At the HSE06@PBE level, a two-dimensional crystal of Li4OI2 [No. 139] (thickness of 2 layers) shows an ionization potential of 6.7 eV.

According to LDA, a sheet of BN [P-6m2] (2 layers) (remark: doubtful) has an ionization potential of 6.1 eV.

According to PBE, ZrCaSb2(11-20) [No. 166] (film thickness 4.2 Å) has an ionization potential of 4.6 eV.

According to rev-vdW-DF2, a sheet of W2S3Se [Pmc21] (1 layer) (remark: doubtful) has an ionization potential of 5.9 eV.

According to PBEsol, rutile MgF2(110) (film thickness 13.1 Å) has an ionization potential of 8.9 eV.

At the HSE06 level, a two-dimensional crystal of GeAsSe [No. 52] (thickness of 2 layers) shows an ionization potential of 6.1 eV.

At the LDA level, the (100) surface of Al5P2As3 [I-4m2] (5.9 Å film) shows an ionization potential of 5.6 eV.

According to PBE, a (001)-oriented film of SiO2 (thickness ~9 Å, S replacing the outermost O atoms) has an ionization potential of 7.1 eV.

At the PBEsol level, the (0001) surface of α-quartz GeO2 [P3121] (5.7 Å film) shows an ionization potential of 8.2 eV.

According to r2SCAN+rVV10, a two-dimensional crystal of Sb2Se3 [No. 62] (1 monolayer) has an ionization potential of 5.3 eV. As measured, Sb2Se3 (orthorhombic, Pbnm setting, Pnma) has an ionisation energy of 5.13 eV ((100) face, XPS valence band edge and secondary electron cut-off).

According to PBE0@PBE, a two-dimensional crystal of BiSbSTe2 [No. 12] (thickness of 2 layers) has an ionization potential of 5.3 eV.

At the HSE06 level, the (11-20) surface of wurtzite InN [P63mc] (5.3 Å film) shows an ionization potential of 5.9 eV.

At the PBE level, monoclinic HfO2(010) [No. 14] (film thickness 7.8 Å) shows an ionization potential of 3.5 eV.

According to PBEsol, ordered CdS0.6Se0.4(100) [No. 119] (film thickness 6.3 Å) has an ionization potential of 5.7 eV.

According to HSE06@PBE, a two-dimensional crystal of ZrHf2Se6 has an ionization potential of 5.9 eV.

At the HSE06@PBE level, a two-dimensional crystal of ZnSn5O6 [No. 6] (1 monolayer) (remark: doubtful) shows an ionization potential of 5.8 eV.